DFT results

boron phosphide in No. 187; PBE; volume: 10.4 Å³ per atom [experimental value: BP (F-43m): volume = 11.77 Å³/atom (diffraction)]
CuAlCl4 in P2/m; PBE0+D4; calculated minimum direct energy gap: 4.394 eV [experimental value: CuAlCl4 (P-42c): optical gap = 4.39 eV (powder, diffuse reflectance)]
YSc5N6 in P-3m1, -1.2% biaxial strain in the (0001) plane; PET-OMAD-S (machine-learned potential); volume: 11.4 Å³ per atom
titanium(III) oxychloride in No. 59, biaxial ε∥ = +1.5%, (001) plane; LDA; density of states within about 0.2 eV of the Fermi energy: 0.479 states/eV per atom; E(ε) − E(0): 3.816 meV per atom; mean biaxial stress (tension positive): 2.833 GPa
V2AlC MAX phase in P63/mmc, +2% uniaxial strain along [0001]; PBEsol; density of states within about 0.2 eV of the Fermi energy: 0.559 states/eV per atom; E(ε) − E(0): 4.284 meV per atom; σ_uniaxial (tensile > 0): 5.672 GPa
MgZnSe2 in R3m; PBEsol; static dielectric constant ε0: 8.8
MnNiP in P-62m, +3% biaxial strain in the (0001) plane, other dimensions held; RPBE; net magnetic moment μ: 0.78 μB per atom
Pt2Te6W in No. 12; LDA (remark: doubtful: it includes the strain energy of another functional's geometry); E_form: -0.15 eV atom⁻¹
O4SiSn in No. 65, biaxial ε∥ = +1.5%, (001) plane; PBEsol; static dielectric constant ε0: 13.2
CaO6PbZr2 in No. 123; PBE; calculated bandgap: 3.09 eV
Al3GaN4 in No. 8, biaxial ε∥ = +1%, (001) plane; PBE+D3; volume: 10.9 Å³ per atom
magnesium metastannate in No. 160, biaxial ε∥ = +2%, (0001) plane; LDA+SOC; calculated bandgap: 0.00 eV [experimental value: MgSnO3 (phase not stated): optical gap = 3.38 eV (film, direct allowed, spray-deposited from 1:1 Mg:Sn solution, annealed at 500 C, Tauc plot)]
ZnHgSe2 in P-4m2; LDA; lowest optical phonon frequency at Γ (imaginary shown as negative): 37.78 cm-1
GeSi3Ti4 in No. 69, uniaxial strain ∥ [001]: +1.2%; r2SCAN; volume: 14.9 Å³ per atom
ClNbP in No. 187; PBE; density of states within about 0.4 eV of the Fermi energy: 0.644 states/eV per atom
As4CMoW4 in No. 156; SCAN; density of states within about 0.2 eV of the Fermi energy: 0.379 states/eV per atom
MoNiP2 in No. 194, uniaxial strain ∥ [0001]: +2.4%; PBE; unit-cell edge length a: 3.324 Å; lattice constant c: 11.44 Å; density: 6.572 g/cc; average nearest-neighbor distance: 2.356 Å; shortest bond length from P to its first coordination sphere: 2.317 Å; d_max from P to its first coordination shell: 2.474 Å
Cd2SeTe in No. 129, initial structure: P4/nmm; r²SCAN+rVV10; volume: 25.4 Å³ per atom
CaMg2Sb2 in No. 164, biaxial ε∥ = +1.5%, (0001) plane; PBEsol; lowest optical phonon frequency at Γ (imaginary shown as negative): 75.76 cm-1
Se3TeW2 in No. 164, 5% unlike-species pairs, P-3m1 ordering; PET-OMat-S+D3(BJ) (machine-learned potential); energy relative to the P-3m1 ordering with 20% unlike pairs: 0.884 meV per atom
K2Li8TaNbO10 in P1, +1.6% biaxial strain in the (010) plane, other dimensions held; HSE06; calculated minimum direct energy gap: 5.693 eV
LaLuSc2O6 in P-3m1, +1% biaxial strain in the (0001) plane, other dimensions held; HSE06; calculated minimum direct energy gap: 4.813 eV
Ca3CoFeO6 in No. 167; PBE+U; E_form: -2.45 eV atom⁻¹
Al2C2Nb3Zr in No. 156, external pressure of 1.5 GPa; PBEsol; density of states within about 0.2 eV of the Fermi energy: 0.387 states/eV per atom